H-type La2Si2O7 (P-1), +1.5% [010] uniaxial strain / DD-RSH-CAM / computed band gap 8.6 eV
Cu2NCl (P-6m2) / LDA / computed band gap 0.0 eV
O3-NaCoO2 / PBE0 / computed band gap 4.8 eV
Ru5Pt4 (I4/mmm), +1% [110] uniaxial strain / r²SCAN / computed band gap 0.0 eV
GaAl5P5As (P3m1), (0001) biaxial strain, ε = -3.6% / HSE06 / computed band gap 1.4 eV
Pd2S (P63/mmc) / N12-SX / computed band gap 0.0 eV
Pb2Sn2HgS5 (Cm), +1.5% biaxial strain in the (001) plane, other dimensions held / SCAN+rVV10 / computed band gap 0.8 eV
SiH8 (I-4m2), at 1 GPa / GLLB-SC / computed band gap 11.5 eV
Ga2SeS (P2/m), -1% [010] uniaxial strain / AK13 / computed band gap 1.9 eV
Na4Y2ScInTe8 (C2/m) / mBJ / computed band gap 0.4 eV
Cd4ScAlO7 (P63/mmc), on the lattice of Zn4ScAlO7 / rSCAN / computed band gap 1.1 eV
Ga4NAs2Sb (R3m) / HSE06 / computed band gap 0.0 eV
delafossite LaCuO2 / HSE06 / computed band gap 3.9 eV
ZrMn6Ge6 (P6/mmm), parallel (FM) spin order / HSE06 / computed band gap 0.0 eV
Sr2TaNO3 (Immm), at 8 GPa / vdW-DF2 / computed band gap 0.7 eV
LuNbCo4 (F-43m) / r2SCAN+rVV10 / computed band gap 0.0 eV
Ga2Al5As7 (R3m) / mBEEF / computed band gap 1.7 eV
In4SiS4 (Cc), +1% [010] uniaxial strain / GW (G0W0@PBEsol) / computed band gap 0.9 eV
Nb2Rh2TlSb (I-42d) / TPSSh / computed band gap 0.9 eV
PdTe (Fm-3m), +0.5% biaxial strain in the (001) plane / r²SCAN / computed band gap 0.0 eV [experimental value: unstrained PdTe (P63/mmc): band gap = 0 eV (a metal, no gap)]
RhPd4Zn5 (P4/mmm), +3% [001] uniaxial strain, lateral dimensions fixed / r²SCAN / computed band gap 0.0 eV
Y3Sc3Al2N8 (R3m) / PBEsol (remark: doubtful: the gap is so narrow that the bands may be crossed or inverted) / computed band gap 0.0 eV
Ag2Al (Pnma) / LAK / computed band gap 0.0 eV
CoIr2Ge4 (C2/m) / optPBE-vdW / computed band gap 0.0 eV
SiC (P3m1), +2% biaxial strain in the (11-20) plane / LDA / computed band gap 1.6 eV [experimental value: unstrained SiC (6H): band gap = 3.03 eV (indirect; same value listed for 0 K and room temperature)]
NiCuH6 (R-3) / HSE06 / computed band gap 0.0 eV
In5Ga3P8 (C2/m) / optPBE-vdW / computed band gap 0.0 eV
LaLi3Al2 (P6/mmm), -0.5% [11-20] uniaxial strain / HSE06 / computed band gap 0.0 eV
CsCoC4O4 (I-4) / HSE06 / computed band gap 5.2 eV
HfCo4Ge6 (I-42m) / PBEsol+DMFT / computed band gap 0.0 eV
KGaSiS4 (I-4) / DD-r2SCANH / computed band gap 5.0 eV
Ba2NiF6 (P-3m1) / MN15 / computed band gap 7.8 eV